We ran HSE06 on tetragonal Ti4NiPt [P4/mmm, no. 123] (periodic 1/1 multilayer) and found that its formation enthalpy is -0.52 eV atom⁻¹.

When tetragonal HfTiIr2 [P4/mmm, no. 123] (periodic 1/1 multilayer) is calculated with GGA-PBEsol, the formation enthalpy is -0.86 eV atom⁻¹.

When AgAl [P21/m] is calculated with SCAN (remark: doubtful: it includes the strain energy of another functional's geometry), the formation enthalpy is -0.12 eV atom⁻¹.

We ran SevenNet-0+D3(BJ) (machine-learned potential) on trigonal GaAlSeS [P3m1, no. 156] and found that its formation enthalpy is -0.75 eV atom⁻¹.

When tetragonal NiAu2Zn [P4/mmm, no. 123] is calculated with r²SCAN, the formation enthalpy is -0.13 eV atom⁻¹.

When orthorhombic Mg4ZnSiAl4 [Pmma, no. 51] (periodic 2/2 multilayer) is calculated with HSE06, the formation enthalpy is 0.05 eV atom⁻¹.

When monoclinic PtAuIn3 [P2/m, no. 10] (periodic 1/1 multilayer) is calculated with HSE06 (remark: doubtful: it includes the strain energy of another functional's geometry), the formation enthalpy is -0.41 eV atom⁻¹.

We ran HSE06 on trigonal YBiO3 [P-3m1, no. 164] (periodic 2/2 multilayer) and found that its formation enthalpy is -2.37 eV atom⁻¹.

We ran PET-OMat-S (machine-learned potential) on monoclinic Nb2NiPt [P2/m, no. 10] (periodic 4/4 multilayer) and found that its formation enthalpy is -0.37 eV atom⁻¹.

We ran GGA-PBEsol on hexagonal TaPt3 [P-6m2, no. 187] and found that its formation enthalpy is -0.34 eV atom⁻¹.

When tetragonal Cs3Ag2I [P4/mmm, no. 123] is calculated with MS0 (remark: doubtful: it includes the strain energy of another functional's geometry), the formation enthalpy is -0.50 eV atom⁻¹.

We ran HSE06+D3(BJ) on TaSeS [Cm] and found that its formation enthalpy is -1.07 eV atom⁻¹.

When B2 HfRh is calculated with MS-PBEl (remark: doubtful: it includes the strain energy of another functional's geometry), the formation enthalpy is -0.88 eV atom⁻¹. Measurements on HfRh (Pm-3m) find a formation enthalpy of -191.6 kJ/mol, or -0.9929 eV/atom (experimental value quoted from Topor and Kleppa).

When CuAl2-type Ta2Ni [I4/mcm, no. 140] is calculated with r²SCAN, the formation enthalpy is -0.24 eV atom⁻¹.

We ran OFR2 on orthorhombic CsRbCd2SbBi [Pma2, no. 28] (periodic 2/2 multilayer) (remark: doubtful: it includes the strain energy of another functional's geometry) and found that its formation enthalpy is -0.42 eV atom⁻¹.

When trigonal CVMo [P-3m1, no. 164] (periodic 2/2 multilayer) is calculated with PET-MAD-S 1.6 (machine-learned potential), the formation enthalpy is -0.36 eV atom⁻¹.

We ran MS-B86bl on rhombohedral PdZnO2 [R-3m, no. 166] (remark: doubtful: it includes the strain energy of another functional's geometry) and found that its formation enthalpy is -0.60 eV atom⁻¹.

When cubic GdRh3C [Pm-3m, no. 221] is calculated with r²SCAN (remark: doubtful: it includes the strain energy of another functional's geometry), the formation enthalpy is -0.52 eV atom⁻¹.

We ran r²SCAN on orthorhombic Nb2AgRuIr2Cu2 [Pmmm, no. 47] (periodic 1/1 multilayer) and found that its formation enthalpy is -0.11 eV atom⁻¹.

When NaCuMnTeSe [P3m1] (3 + 3 superlattice) is calculated with HSE06, the formation enthalpy is -0.79 eV atom⁻¹.

When rhombohedral ScNbN2 [R3m, no. 160] is calculated with GGA-PBEsol, the formation enthalpy is -1.73 eV atom⁻¹.

When monoclinic Ti2PdIrSiGe [P21, no. 4] (periodic 2/2 multilayer) is calculated with HSE06, the formation enthalpy is -0.94 eV atom⁻¹.

When hexagonal Sr4Pt2AuZn [P-6m2, no. 187] is calculated with HSE06 (remark: doubtful: it includes the strain energy of another functional's geometry), the formation enthalpy is -0.62 eV atom⁻¹.

We ran r2SCAN+rVV10 on trigonal SnZnSSe [P3m1, no. 156] and found that its formation enthalpy is -0.57 eV atom⁻¹.

We ran r²SCAN on AuIn2 [I4/mcm] and found that its formation enthalpy is -0.19 eV atom⁻¹. Experiment gives AuIn2 (Fm-3m) a formation enthalpy of -18 kcal/mol (298.15 K).

When Ta4ReWCr2 [Pmm2] is calculated with HSE06, the formation enthalpy is 0.05 eV atom⁻¹.

We ran LDA on orthorhombic ZnGaPO [Pmc21, no. 26] (remark: doubtful: it includes the strain energy of another functional's geometry) and found that its formation enthalpy is -0.87 eV atom⁻¹.

When trigonal Hf4InGaC2 [P-3m1, no. 164] (periodic 3/3 multilayer) is calculated with r²SCAN, the formation enthalpy is -0.83 eV atom⁻¹.

When hexagonal TlSb2 [P6/mmm, no. 191] is calculated with PET-MAD-S 1.6 (machine-learned potential), the formation enthalpy is 0.10 eV atom⁻¹.

When Ca4Zn2Al [R-3m] is calculated with GGA-PBEsol, the formation enthalpy is -0.15 eV atom⁻¹.

When cubic PtSe2 [Pa-3, no. 205] is calculated with LDA (remark: doubtful: it includes the strain energy of another functional's geometry), the formation enthalpy is -0.25 eV atom⁻¹.

We ran PET-MAD-S 1.6 (machine-learned potential) on HfSn2 [Cmcm] and found that its formation enthalpy is -0.22 eV atom⁻¹.